{"formula": "RhAg₄", "sg": "I4/m, No. 87", "xc": "DFT (PBEsol)", "remark": "without LO-TO splitting", "highest zone-center phonon frequency [cm-1]": 181}
{"formula": "CaAgSI", "sg": "R-3m", "xc": "PET-OMat-S+D3(BJ) (machine-learned potential)", "remark": "without LO-TO splitting", "highest zone-center phonon frequency [cm-1]": 282}
{"formula": "BaCdOSe", "sg": "P63mc", "xc": "DFT (r2SCAN)", "remark": "without LO-TO splitting", "highest zone-center phonon frequency [cm-1]": 512}
{"formula": "ordered In₀.₆Al₀.₄P₀.₄As₀.₆", "sg": "R3m, No. 160", "case": "on the lattice of In3Ga2P2As3", "xc": "MACE-MPA-0 (machine-learned potential)", "remark": "without LO-TO splitting", "highest zone-center phonon frequency [cm-1]": 399}
{"formula": "AgSc2AsSe2", "sg": "I-4m2", "case": "+3% uniaxial strain along [100]", "xc": "DFT (PBEsol)", "remark": "without LO-TO splitting", "highest zone-center phonon frequency [cm-1]": 272}
{"formula": "Cs₂MgBrClI₂", "sg": "Immm, No. 71", "xc": "DFT (LDA)", "remark": "without LO-TO splitting", "highest zone-center phonon frequency [cm-1]": 212}
{"formula": "ordered Cd₀.₇₅Hg₀.₂₅S₀.₂₅Te₀.₇₅", "sg": "Pm, No. 6", "case": "at 1.5 GPa", "xc": "DFT (r2SCAN)", "remark": "without LO-TO splitting", "highest zone-center phonon frequency [cm-1]": 255}
{"formula": "ordered Ba₀.₅Ca₀.₅IrN", "sg": "P4̄m2, No. 115", "xc": "PET-MAD-S 1.6 (machine-learned potential)", "remark": "without LO-TO splitting", "highest zone-center phonon frequency [cm-1]": 800}
{"formula": "rhombohedral BaTiO3", "sg": "R3m", "case": "+0.5% uniaxial strain along [11-20]", "xc": "DFT (PBEsol)", "remark": "without LO-TO splitting", "highest zone-center phonon frequency [cm-1]": 512, "expt.": "unstrained BaTiO3 (R3m): highest zone-centre phonon = 522 cm⁻¹ (single crystal, Raman scattering)"}
{"formula": "Sn₂HfGeN₄", "sg": "Cm, No. 8", "case": "+3% uniaxial strain along [010]", "xc": "r2SCAN+D3(BJ)-ATM", "remark": "without LO-TO splitting", "highest zone-center phonon frequency [cm-1]": 769}
{"formula": "Ba₂IrAuN", "sg": "P4/mmm, No. 123", "xc": "DFT (PBEsol)", "remark": "without LO-TO splitting", "highest zone-center phonon frequency [cm-1]": 838}
{"formula": "NbRh₄Al₅", "sg": "P4/mmm, No. 123", "xc": "DFT (PBEsol)", "remark": "without LO-TO splitting", "highest zone-center phonon frequency [cm-1]": 405}
{"formula": "GdScCu₂O₂Te₂", "sg": "P4mm, No. 99", "xc": "hybrid DFT (HSE06)", "remark": "without LO-TO splitting", "highest zone-center phonon frequency [cm-1]": 490}
{"formula": "NiCo₂Al₃", "sg": "P4/mmm, No. 123", "xc": "hybrid DFT (HSE06)", "remark": "without LO-TO splitting", "highest zone-center phonon frequency [cm-1]": 416}
{"formula": "GaInNAs", "sg": "Pmn2₁, No. 31", "case": "-1% biaxial strain in the (001) plane", "xc": "PET-OMat-S (machine-learned potential)", "remark": "without LO-TO splitting", "highest zone-center phonon frequency [cm-1]": 537}
{"formula": "V₂Al", "sg": "Cmcm, No. 63", "case": "at 6 GPa", "xc": "hybrid DFT (HSE06)", "remark": "without LO-TO splitting", "highest zone-center phonon frequency [cm-1]": 410}